DFT results

When Sn2S3 (Pnma) is measured, the band gap is 1.1 eV (single crystal, 300 K, indirect, XPS and IPES).
Task: estimate the r2SCAN+SOC result for monoclinic Sn2S3 (P21/m).
Answer: r2SCAN gap with the coupling 0.56 eV

Task: estimate the r2SCAN+SOC result for monoclinic YAgLi2Br6 (C2).
Answer: r2SCAN gap with the coupling 3.95 eV

Task: estimate the r2SCAN+SOC result for cubic SnIrZrLi (F-43m).
Answer: r2SCAN gap with the coupling 1.74 eV

Experimentally, GaSe (R3m) has a band gap of 2.0 eV.
Q: What does r2SCAN+SOC give for 3R-GaSe?
A: The r2SCAN gap with the coupling is 1.44 eV.

Task: estimate the r2SCAN+SOC result for Cs2H2F (C2/m).
Answer: r2SCAN gap with the coupling 2.69 eV

Q: What does r2SCAN+SOC give for C6H8KN5O2 (C2/c)?
A: The r2SCAN gap with the coupling is 3.98 eV.

Task: estimate the r2SCAN+SOC result for monoclinic AgTl3Na2Cl6 (C2/m).
Answer: r2SCAN gap with the coupling 2.61 eV

Q: What does r2SCAN+SOC give for LiZnAcF6 (P312)?
A: The r2SCAN gap with the coupling is 6.02 eV.

Task: estimate the r2SCAN+SOC result for monoclinic InSO5H (C2/c).
Answer: r2SCAN gap with the coupling 4.19 eV

Task: estimate the r2SCAN+SOC result for tetragonal BaSeS2 (P-421m).
Answer: r2SCAN gap with the coupling 1.58 eV

Task: estimate the r2SCAN+SOC result for trigonal AgIrK2H6 (P-3m1).
Answer: r2SCAN gap with the coupling 2.93 eV

Task: estimate the r2SCAN+SOC result for monoclinic Li6SeBr2Cl2 (C2/m).
Answer: r2SCAN gap with the coupling 4.12 eV

Q: What does r2SCAN+SOC give for ScSnF5 (C2/c)?
A: The r2SCAN gap with the coupling is 4.00 eV.

Q: What does r2SCAN+SOC give for rhombohedral CeSrP2 (R-3m)?
A: The r2SCAN gap with the coupling is 0.78 eV.

Q: What does r2SCAN+SOC give for Tl2Pb2USe6 (C2/m)?
A: The r2SCAN gap with the coupling is 0.76 eV.

Task: estimate the r2SCAN+SOC result for TlAlTiO4 (Imm2).
Answer: r2SCAN gap with the coupling 3.38 eV

Q: What does r2SCAN+SOC give for orthorhombic Ti2ScBiBa2O9 (Cmmm)?
A: The r2SCAN gap with the coupling is 1.95 eV.

Q: What does r2SCAN+SOC give for rhombohedral Al2InKCl8 (R-3)?
A: The r2SCAN gap with the coupling is 4.55 eV.

Task: estimate the r2SCAN+SOC result for triclinic C28H22Cl4O4 (P-1).
Answer: r2SCAN gap with the coupling 0.82 eV

Measurements on AgAlSe2 (chalcopyrite, I-42d) find a band gap of 2.55 eV.
Task: estimate the r2SCAN+SOC result for AgAlSe2 (P3m1).
Answer: r2SCAN gap with the coupling 1.45 eV

Q: What does r2SCAN+SOC give for monoclinic Ag3CsS2 (C2/m)?
A: The r2SCAN gap with the coupling is 0.74 eV.

Task: estimate the r2SCAN+SOC result for monoclinic AlGaTe3 (Cc).
Answer: r2SCAN gap with the coupling 0.86 eV

Q: What does r2SCAN+SOC give for monoclinic NaMoO6I (P21)?
A: The r2SCAN gap with the coupling is 2.66 eV.

Task: estimate the r2SCAN+SOC result for orthorhombic BeY2O4 (Pnma).
Answer: r2SCAN gap with the coupling 4.73 eV